DFT results

| crystal | space group | case | experiment | theory | result |
|---|---|---|---|---|---|
| arsenic(III) chloride | R-3 | - | - | B1WC | calculated direct band gap 5.105 eV |
| C17H15NO4 | P1 | +2% (001) biaxial strain | - | rVV10 | calculated direct band gap 2.242 eV |
| BaAl2Zr2O8 | P-3 | - | - | HSE06 | calculated direct band gap 6.057 eV |
| Cu3AgGa2Al2Te8 | C2 | +0.8% (001) biaxial strain | - | r2SCAN | calculated direct band gap 0.429 eV |
| CH3F2NOS | P-1 | -2% (100) biaxial strain | - | HSE06+D3 | calculated direct band gap 7.071 eV; total energy per atom referenced to zero strain 0.902 meV atom⁻¹; average in-plane stress (tensile positive) -0.258 GPa |
| chalcopyrite-type CuPN2 | - | -0.8% (100) biaxial strain | - | vdW-DF-cx | calculated direct band gap 1.969 eV |
| HfZrTi2O8 | Cm | -2.4% biaxial strain in the (001) plane, other dimensions held | - | HSE06 | calculated direct band gap 4.715 eV |
| Hg3Mg5S7Se | P3m1 | -1% (0001) biaxial strain | - | PBE0@PBE | calculated direct band gap 2.195 eV |
| C4H6O2 | P2_1/c | at 6 GPa | - | r2SCAN+D3(BJ) | calculated direct band gap 5.235 eV |
| BeHgZnS3 | Imm2 | - | - | PBEsol+D3 | calculated direct band gap 1.218 eV |
| copper zinc tin sulfide | Fmm2 | - | - | GW (G0W0 from HSE06) | calculated direct band gap 1.024 eV |
| carbon ditelluride | Pbcn | at 1 GPa | - | evGW0@r2SCAN | calculated direct band gap 1.665 eV |
| KBe2BO3F2 | R-3c | - | KBe2BO3F2 (R32): optical gap = 8.43 eV (UV absorption edge) | HSE06 | calculated direct band gap 8.187 eV |
| bismuth oxide fluoride | P3m1 | - | BiOF (P4/nmm): band gap = 3.6 eV (approximate value) | r2SCANh | calculated direct band gap 3.561 eV; 50th-percentile optical transition energy 7.170 eV |
| C2H6N10O2 | P-1 | +2% (001) biaxial strain, out-of-plane dimension fixed | - | B1WC | calculated direct band gap 4.724 eV |
| ScSeCl7 | P1 | on the lattice of AlSeCl7 | - | GW (G0W0 from r2SCAN) | calculated direct band gap 5.290 eV |
| Fe2Si8As3P5 | P1 | P1 chemical order, 53% hetero-pairs | - | HSE06 | calculated direct band gap 2.019 eV; energy difference ΔE with respect to the P1 arrangement having 58% dissimilar-atom pairs -5.437 meV atom⁻¹ |
| InGaO3 | Cmc2_1 | -1% (010) biaxial strain | unstrained InGaO3 (β-Ga2O3 type, C2/m): band gap = 3.3 eV (approximate) | LDA | calculated direct band gap 1.805 eV |
| Hf2SSe3 | P3m1 | -1% biaxial strain in the (0001) plane | unstrained Hf2SSe3 (alloy, P-3m1): band gap = 1.35 eV (300 K, optical absorption edge) | rev-vdW-DF2 | calculated direct band gap 1.159 eV |
| CaBi2TiO6 | P-6m2 | - | - | Hartree-Fock | calculated direct band gap 8.329 eV |
| RbK4LiAs2 | R-3m | - | - | LAK | calculated direct band gap 1.184 eV |
| GeSb4Se7 | P-3m1 | [1-100] axis strained by +1.5%, remaining dimensions unchanged | - | r2SCAN+rVV10 | calculated direct band gap 0.231 eV |
| Sc3Ga2Al3P8 | Cmm2 | - | - | HSE06 | calculated direct band gap 1.712 eV |
| MgPb3S4 | C2/m | +2% (001) biaxial strain | - | HSE06 | calculated direct band gap 1.883 eV; hole effective mass (harmonic mean over directions) 0.263 m0; total energy per atom referenced to zero strain 5.698 meV atom⁻¹; average in-plane stress (tensile positive) 1.858 GPa |